Task: estimate the SevenNet-l3i5 (machine-learned potential) result for Mg3CdSn2O8 in Pm, monoclinic.
Answer: aggregate shear-wave velocity V_S 3.344 km/s and θ_D^el 483.7 K

Q: What does HISS give for a (010) slab of Ni3AgSn2Bi in Cm, monoclinic (thickness t = 4.2 Å)?
A: The work function Φ is 4.61 eV.

Q: What does SevenNet-0 (machine-learned potential) give for VB in Pnma, orthorhombic?
A: The atomic volume is 9.2 Å³ per atom.
When VB (Cmcm) is measured, the volume is 9.43 Å³/atom (diffraction).

Q: What does HISS+SOC give for a (11-20) slab of K6O2Se in P-31m, trigonal (thickness t = 3.4 Å)?
A: The EA is 1.17 eV.

Task: estimate the r2SCAN result for a Ge-for-Si substitution (next to 5 Si, 4 V and 1 W) in VW2MoSi8 in P4/mmm, tetragonal (1 in every 32 substituted).
Answer: electronic density of states near the Fermi level (within about 0.4 eV) 0.217 states/eV per atom

Task: estimate the r2SCAN+rVV10 result for Ag2SnSSe2 in Cmc2_1, orthorhombic.
Answer: calculated lowest direct bandgap 0.317 eV

Q: What does HSE06 give for a (101) slab of Mn3B2 in P4/mbm, tetragonal (thickness t = 7.7 Å) (remark: doubtful)?
A: The work function Φ is 4.11 eV.

Q: What does HSE06 give for V5Al2 in C2/m, monoclinic?
A: The electronic density of states near the Fermi level (within about 0.2 eV) is 0.617 states/eV per atom.

Q: What does r2SCAN give for a (10-10) slab of Mg2PdGa3 in P6_3/mmc, hexagonal (thickness t = 13.6 Å)?
A: The work function Φ is 3.90 eV.

Task: estimate the PBEsol result for Ba4GeTeI2 in P2/m, monoclinic.
Answer: modulus of rigidity (Hill average) 12.16 GPa, E_Hill 30.74 GPa, Poisson's ratio (Hill) 0.264, longitudinal wave velocity of the polycrystalline aggregate 2.771 km/s, aggregate shear-wave velocity V_S 1.569 km/s and θ_D^el 149.2 K

Q: What does r2SCAN+SOC give for the (100) surface of Sc2As in P4/nmm (11.8 Å film)?
A: The calculated E_gap is 0.00 eV.

Q: What does r2SCAN give for an Al-for-Ge substitution in Y5Ge3 in P6_3/mcm, hexagonal (1 in every 12 substituted)?
A: The electronic density of states near the Fermi level (within about 0.4 eV) is 0.537 states/eV per atom.

Q: What does HSE06 give for a (100) slab of TaRu2Ge in I4/mmm, tetragonal (thickness t = 10.3 Å)?
A: The electronic density of states near the Fermi level (within about 0.2 eV) is 0.530 states/eV per atom.

Q: What does PBEsol give for neutral Al on the P site (site 3 of 3) in Ga6AlP3As4 in Imm2, orthorhombic (28-site supercell, all Δμ = 0 relative to the elemental phases)?
A: The ΔE_f is 2.68 eV.

Q: What does r2SCAN+SOC give for P substituting for C (site 1 of 3) in Ta4Nb2C3 in P3m1 (1 in 12) (remark: doubtful: it includes the strain energy of another functional's geometry)?
A: The substitution energy E_sub is 2.16 eV.

Task: estimate the SevenNet-0 (machine-learned potential) result for a (10-10) slab of SrSn2Se3 in P-3m1, trigonal (thickness t = 11.1 Å).
Answer: E_surf 0.31 J/m^2